Computed values

| compound | symmetry | theory | volume per atom [A^3/atom] | expt. |
|---|---|---|---|---|
| BaMoO8Tl2W | R3m | r²SCAN | 18.1 | - |
| Al6CuRu3 | Amm2 | r²SCAN+D3(BJ)-ATM | 13.4 | - |
| rock salt plutonium monophosphide | - | PET-OMat-S (machine-learned potential) | 22.6 | volume 22.71 Å³/atom (diffraction) |
| La2Mg3Pd2 | C2/m | MACE-MPA-0 (machine-learned potential) | 24.2 | - |